compound & symmetry & case & experiment & method & result \\
\hline
tetragonal ZrRh2Pd & P4/mmm & - & - & PET-OMAD-S (machine-learned potential) & formation enthalpy -0.7 eV/atom \\
tetragonal HfPdCuSi2 & I-4m2 & - & - & PBEsol & electronic density of states near the Fermi level (within about 0.2 eV) 0.266 states/eV per atom; Voigt–Reuss–Hill shear modulus 69.64 GPa; polycrystalline Young's modulus (Hill) 184.3 GPa; c11 223.1 GPa; c12 140.9 GPa; c13 141.2 GPa \\
cubic LiPtAl2 & Fm-3m & - & volume = 13.44 Å³/atom (diffraction) & r²SCAN+rVV10 & atomic volume 14 Å³/atom \\
hexagonal RbScO2 & P63/mmc & P = 6 GPa & - & TPSSh & calculated VBM–CBM gap 4.6 eV \\
stannite Cu2ZnSiTe4 & I-42m & - & - & BLYP+D3(BJ)-ATM & atomic volume 26 Å³/atom \\
rhombohedral InGa3As2Sb2 & R3m & +1.5% (11-20) biaxial strain & - & PBEsol & atomic volume 28 Å³/atom \\
tetragonal aluminum niobate (AlNbO4) & I41md & - & - & PBEsol & formation enthalpy -2.8 eV/atom \\
tetragonal Mg4Mn4Sn3Ge & I4mm & - & - & PET-OMat-S (machine-learned potential) & formation enthalpy -0.1 eV/atom \\